Simulation summary

TaMn2 (I4/mmm) / HSE06 / calculated band gap: 0.00 eV
Sr3PBr3 (Pm-3m) / SG4 / calculated band gap: 1.42 eV
LiBaAs (P-6m2) / GW (G₀W₀@PBEsol) / calculated band gap: 1.09 eV
KCaI2Br (P1), +2% biaxial strain in the (001) plane / GW (G₀W₀@r2SCAN) / calculated band gap: 6.35 eV
2H-niobium diselenide, +4.5% (0001) biaxial strain, out-of-plane dimension fixed / PBEsol+DMFT / calculated band gap: 0.00 eV; vs expt.: unstrained NbSe2 (P63/mmc): band gap 0 eV (a metal, no gap)
Hf3TaCN3 (Pmm2) / HISS / calculated band gap: 0.00 eV
Rb2Cd2SnTe4 (C2/m), using the Cs2Cd2SnTe4 cell parameters / PBE0 / calculated band gap: 2.23 eV
ordered GeSe0.5Te0.5 (R3m), +2% equibiaxial strain in (0001) / PBEsol0 / calculated band gap: 1.23 eV
GaAsO4 (C2221) / AM05 / calculated band gap: 3.37 eV
Ta4V4AlSn3 (P2/m) / PBEsol / calculated band gap: 0.00 eV
LuCuOS (R-3m) / PBEsol / calculated band gap: 1.42 eV
TiZrSb (I4/mmm) / SOGGA / calculated band gap: 0.00 eV